{"compound": "TiIrO4 (titanium iridium oxide)", "space_group": "Cmmm", "method": "PBE", "electronic density of states near the Fermi level (within about 0.2 eV) [states/eV per atom]": 0.376}
{"compound": "Pd", "space_group": "Fm-3m", "system": "(311) surface, 10.5 Å film", "method": "optB88-vdW", "electronic density of states near the Fermi level (within about 0.2 eV) [states/eV per atom]": 2.065}
{"compound": "Co-Ag-Al compound Co2Ag2Al3", "space_group": "Cm", "method": "PBE", "electronic density of states near the Fermi level (within about 0.2 eV) [states/eV per atom]": 0.499}
{"compound": "ZrNi4As2 (zirconium nickel arsenide)", "space_group": "P42/mnm", "system": "(001)-oriented surface, 3.7 Å film", "method": "PBEsol", "electronic density of states near the Fermi level (within about 0.2 eV) [states/eV per atom]": 1.012}
{"compound": "WGeSi", "space_group": "Cmcm", "system": "(001) surface, 7.0 Å film", "method": "PBE", "electronic density of states near the Fermi level (within about 0.2 eV) [states/eV per atom]": 0.636}
{"compound": "L12 Pt3Fe", "system": "(111)-oriented surface, 6.7 Å film", "method": "PBEsol", "remark": "not the ground state", "electronic density of states near the Fermi level (within about 0.2 eV) [states/eV per atom]": 1.037, "DOS spin polarization near EF [%]": -31.36, "largest local magnetic moment (spin contribution) [Bohr magnetons]": 3.211}
{"compound": "TiSnS4 (titanium tin sulfide)", "space_group": "C2/m", "system": "two-dimensional (2D) nanosheet, 1 layer", "method": "PBE+D3(BJ)", "electronic density of states near the Fermi level (within about 0.2 eV) [states/eV per atom]": 0.122}
{"compound": "Pt-Cd-Zn compound Pt2CdZn", "system": "(110)-oriented film, about 8 Å thick", "method": "LDA", "electronic density of states near the Fermi level (within about 0.2 eV) [states/eV per atom]": 0.356}
{"compound": "CdGeSe3", "space_group": "R3m", "system": "two-dimensional (2D) nanosheet, 3 layers", "method": "optB86b-vdW", "electronic density of states near the Fermi level (within about 0.2 eV) [states/eV per atom]": 0.620}
{"compound": "HfZr2CN2", "space_group": "P-3m1", "system": "(10-10)-oriented surface, 8.4 Å film", "method": "PBEsol", "electronic density of states near the Fermi level (within about 0.2 eV) [states/eV per atom]": 0.341}
{"compound": "Ni-Au compound Ni2Au", "space_group": "C2/m", "system": "(100)-oriented surface, 13.1 Å film", "method": "PBE", "electronic density of states near the Fermi level (within about 0.2 eV) [states/eV per atom]": 1.550, "DOS spin polarization near EF [%]": -76.42, "largest local magnetic moment (spin contribution) [Bohr magnetons]": 0.750}
{"compound": "AgCuAl3", "space_group": "P3m1", "system": "(11-20) surface, 6.3 Å film", "method": "PBE+D3(BJ)", "remark": "doubtful", "electronic density of states near the Fermi level (within about 0.2 eV) [states/eV per atom]": 0.270}
{"compound": "B27 TiSi", "system": "(001)-oriented surface, 10.0 Å film", "method": "rev-vdW-DF2", "electronic density of states near the Fermi level (within about 0.2 eV) [states/eV per atom]": 0.860}
{"compound": "YSi2", "space_group": "P6/mmm", "system": "(11-20) surface, 6.1 Å film", "method": "WC", "electronic density of states near the Fermi level (within about 0.2 eV) [states/eV per atom]": 0.376}
{"compound": "CoSi2 (cobalt silicide)", "system": "(111)-oriented film, about 12 Å thick, with V for the outermost Si", "method": "PW91", "remark": "doubtful", "electronic density of states near the Fermi level (within about 0.2 eV) [states/eV per atom]": 0.452}
{"compound": "Cu2Sb (copper antimonide)", "system": "(001)-oriented film, about 12 Å thick, with Pb for the outermost Sb", "method": "rev-vdW-DF2", "electronic density of states near the Fermi level (within about 0.2 eV) [states/eV per atom]": 0.402}
{"compound": "YNiSi3 (yttrium nickel silicide)", "space_group": "Cmmm", "system": "(100)-oriented surface, 5.8 Å film", "method": "r2SCAN", "electronic density of states near the Fermi level (within about 0.2 eV) [states/eV per atom]": 0.404}
{"compound": "cubic YSn3", "system": "(111)-oriented surface, 8.1 Å film", "method": "PW91", "electronic density of states near the Fermi level (within about 0.2 eV) [states/eV per atom]": 0.493}
{"compound": "Pt-Ag-Zn compound Pt2AgZn", "space_group": "P4/mmm", "system": "(110)-oriented surface, 8.1 Å film", "method": "PBEsol", "electronic density of states near the Fermi level (within about 0.2 eV) [states/eV per atom]": 0.478}
{"compound": "BaN2 (barium nitride)", "space_group": "C2/c", "system": "(010)-oriented surface, 6.5 Å film", "method": "optB88-vdW", "electronic density of states near the Fermi level (within about 0.2 eV) [states/eV per atom]": 0.607}
{"compound": "TaVN2 (tantalum vanadium nitride)", "space_group": "Imm2", "system": "(100)-oriented surface, 5.7 Å film", "method": "r2SCAN", "electronic density of states near the Fermi level (within about 0.2 eV) [states/eV per atom]": 0.736}
{"compound": "ThPd2Si2 (thorium palladium silicide)", "space_group": "I4/mmm", "system": "(100)-oriented surface, 8.4 Å film", "method": "r2SCAN", "electronic density of states near the Fermi level (within about 0.2 eV) [states/eV per atom]": 0.652}
{"compound": "CoSi (cobalt silicide)", "system": "(001)-oriented film, about 9 Å thick, with Ru for the outermost Co", "method": "LDA", "electronic density of states near the Fermi level (within about 0.2 eV) [states/eV per atom]": 0.499}
{"compound": "Ir2GeSi", "space_group": "P21", "system": "(100)-oriented surface, 14.5 Å film", "method": "PBE", "electronic density of states near the Fermi level (within about 0.2 eV) [states/eV per atom]": 0.324}
{"compound": "VNiF (vanadium nickel fluoride)", "space_group": "R3m", "system": "(11-20)-oriented surface, 3.9 Å film", "method": "PBE", "electronic density of states near the Fermi level (within about 0.2 eV) [states/eV per atom]": 1.297}
{"compound": "rock-salt ScSb", "system": "(110)-oriented surface, 10.2 Å film", "method": "LDA", "electronic density of states near the Fermi level (within about 0.2 eV) [states/eV per atom]": 0.380}
{"compound": "Nb2Mo3", "space_group": "C2/m", "system": "(100) surface, 19.4 Å film", "method": "r2SCAN+rVV10", "electronic density of states near the Fermi level (within about 0.2 eV) [states/eV per atom]": 0.608}
{"compound": "Ir-Cu-Al compound IrCuAl3", "space_group": "P3m1", "system": "(11-20)-oriented surface, 4.2 Å film", "method": "PBE", "electronic density of states near the Fermi level (within about 0.2 eV) [states/eV per atom]": 0.635}
{"compound": "L12 PtFe3", "space_group": "Pm-3m", "method": "PBEsol", "electronic density of states near the Fermi level (within about 0.2 eV) [states/eV per atom]": 1.094, "Fermi-surface average of vF [10⁵ m/s]": 3.142, "DOS spin polarization near EF [%]": -66.18, "largest local magnetic moment (spin contribution) [Bohr magnetons]": 2.744, "experimental value": "ordered moment = 2.7 μB (for Fe)"}
{"compound": "Ti2O3 (titanium oxide)", "space_group": "R-3c", "method": "r2SCAN", "remark": "doubtful", "electronic density of states near the Fermi level (within about 0.2 eV) [states/eV per atom]": 0.272}
{"compound": "C40 NbSi2", "system": "(0001)-oriented surface, 13.2 Å film", "method": "PBE", "electronic density of states near the Fermi level (within about 0.2 eV) [states/eV per atom]": 0.692}
{"compound": "Fe-Co-Pd-Ni compound Fe3CoPdNi", "space_group": "Cm", "system": "(010)-oriented surface, 7.2 Å film", "method": "PBEsol", "electronic density of states near the Fermi level (within about 0.2 eV) [states/eV per atom]": 0.996, "DOS spin polarization near EF [%]": -68.48, "largest local magnetic moment (spin contribution) [Bohr magnetons]": 2.923}